FeZn$_2$V$_2$O$_8$ (space group Cmce, no. 64) by r2SCAN → net moment 0.31 μB/atom
CsRbMnCl$_4$ (space group I4mm, no. 107), spins antiparallel between neighbouring (001) planes by r2SCAN → largest spin moment on one atom 4.555 μB
fcc palladium by PET-OMat-S (machine-learned potential) → shear modulus (Hill average) 36.21 GPa, Young's modulus (Hill average) 101.0 GPa, elastic constant C11 178.4 GPa, elastic constant C12 149.6 GPa, elastic constant C44 65.80 GPa, Poisson's ratio (Hill average) 0.394; vs experiment: shear modulus 48.1 GPa (293 K), Young's modulus 121 GPa (isotropic mean value), C11 227 GPa (single crystal), C12 176 GPa (cubic, single crystal), C44 71.7 GPa (single crystal, 300 K, adiabatic), Poisson's ratio 0.39 (polycrystal, 295 K)
TiMoSe2Te2 (space group P-6m2) by PBEsol → density of states within about 0.2 eV of the Fermi level 0.516 states/eV per atom
Cu$_2$CdSiTe$_4$ (space group I$\bar{4}$2m, no. 121), 4 GPa by PBEsol → hole mass (harmonic mean over directions) 0.141 m_e
Ca2ZnN2 (space group I4/mmm), +2.4% uniaxial strain along [110] by PET-MAD-S 1.6 (machine-learned potential) → volume 16.2 Å³/atom; vs experiment: unstrained Ca2ZnN2 (I4/mmm): volume 16.26 Å³/atom (diffraction)
ZnSiN$_2$ (zinc silicon nitride) (space group P$\bar{6}$m2, no. 187) by PBE → density of states within about 0.2 eV of the Fermi level 0.091 states/eV per atom
ordered In$_{0.5}$Al$_{0.5}$N (space group P3m1, no. 156), +2% biaxial strain in (11$\bar{2}$0), no Poisson relaxation by PBEsol (remark: without LO-TO splitting) → top optical phonon 662 cm-1
2H-carborundum, uniaxial [11$\bar{2}$0] strain of -2.25%, laterally clamped by PBEsol (remark: without LO-TO splitting) → top optical phonon 840 cm-1; vs experiment: unstrained SiC (3-layer polytype, F-43m): highest zone-centre phonon 795 cm⁻¹ (Raman)
ScMnNi$_2$P$_2$ (space group Pmn2$_1$, no. 31) by SevenNet-0 (machine-learned potential) → energy of formation -0.90 eV/atom
ordered Sn$_{0.5}$Ge$_{0.5}$ (space group C2/m, no. 12), (001)-plane biaxial strain: +2.25% by PET-OMAD-S (machine-learned potential) → volume 23.1 Å³/atom
ordered Hf$_{0.5}$Ti$_{0.5}$GeO$_4$ (space group Pm, no. 6), ε_[010] = +2.4%, uniaxial by PW91 (remark: doubtful) → hole mass (harmonic mean over directions) 3.619 m_e
LuEuWC$_2$ (space group Pnma, no. 62) by PBE+U → largest spin moment on one atom 6.670 μB
alpha-lithium aluminium oxide (space group R$\bar{3}$m, no. 166), ε_[0001] = -0.5%, uniaxial by PET-OMat-S (machine-learned potential) → lowest optical phonon at the zone centre (negative if imaginary) 231.6 cm⁻¹
NaHSO$_4$ (sodium acid sulfate) (space group P2$_1$/c, no. 14), applied [100]–[010] shear of +3.6% by PBE → mean electron mass 0.56 m_e
GaBSb$_2$ (space group R3m, no. 160) by PBEsol → energy of formation 0.29 eV/atom
Mg2ZrGeO6 (space group Pmm2) by TPSS (remark: doubtful: it includes the strain energy of another functional's geometry) → energy of formation -2.39 eV/atom
TaGe2 (space group P6222), +0.5% uniaxial strain along [0001] by r2SCAN → density of states within about 0.2 eV of the Fermi level 0.346 states/eV per atom, energy relative to the unstrained cell 0.474 meV/atom, uniaxial stress, positive in tension 1.990 GPa
MgCrO$_4$ (magnesium chromate(VI)) (space group Cmcm, no. 63), ε_[001] = -1%, uniaxial by optB88-vdW → mean electron mass 2.70 m_e
Sr$_3$GaPO$_7$ (space group P6$_3$mc, no. 186), with the lattice vectors of Ba$_3$GaPO$_7$ by r2SCAN → mean electron mass 0.47 m_e
ZrSn$_3$S$_8$, 2D sheet by PBE0@PBE → calculated smallest direct gap 2.817 eV
LiScCl$_4$, 2D sheet by HSE06 → calculated band gap 4.65 eV
V$_2$TaWC$_4$ (space group C2/m, no. 12) by LDA (VWN) → density of states within about 0.2 eV of the Fermi level 0.442 states/eV per atom
MoSSe (space group P$\bar{6}$m2, no. 187) by SCAN → calculated smallest direct gap 0.882 eV
Mn (elemental manganese) (space group Fm$\bar{3}$m, no. 225) by PET-OMat-S (machine-learned potential) → bulk modulus 75 GPa; vs experiment: Mn (α, I-43m): bulk modulus 120 GPa
NaCrOF$_3$ (space group P2$_1$, no. 4) by PBE+U → largest spin moment on one atom 2.340 μB
CuAu-ordered GaAs$_{0.5}$Sb$_{0.5}$ (space group P$\bar{4}$m2, no. 115) by r2SCAN → elastic constant C33 100.8 GPa, elastic constant C44 49.46 GPa, Poisson's ratio (Hill average) 0.237, Vickers hardness (empirical estimate) 6.010 GPa, longitudinal speed of sound in a polycrystal 4.617 km/s, transverse speed of sound in a polycrystal 2.710 km/s
HfWN$_2$ (space group P$\bar{6}$m2, no. 187), 8 GPa by r2SCAN → lattice constant a 2.920 Å, lattice constant c 5.730 Å, density 15.32 g/cm³, mean distance to the nearest neighbour 2.168 Å, shortest distance from N to its first shell of neighbours 2.121 Å, change in volume -2.443 %
CoNi$_3$Si$_8$ (space group Pmmm, no. 47), +2% biaxial strain in (001), no Poisson relaxation by PBEsol → density of states within about 0.4 eV of the Fermi level 0.240 states/eV per atom
Nb$_2$GeAs (space group P6$_3$/mmc, no. 194) by MACE-MPA-0 (machine-learned potential) (remark: doubtful: it relaxed to a cell whose proportions differ from the given one's by over 8%; without LO-TO splitting) → top optical phonon 240 cm-1
Ti$_2$VMoN$_4$ (space group Cm, no. 8), (010)-plane biaxial strain: +2.4% by GFN1-xTB (tight binding) → energy relative to the unstrained cell 12.02 meV/atom, mean in-plane stress, positive in tension 7.766 GPa
ordered Ga$_{0.5}$Al$_{0.5}$N (space group P3m1, no. 156), (0001)-plane biaxial strain: -2% by PBE+D3(BJ) → hole mass (harmonic mean over directions) 0.599 m_e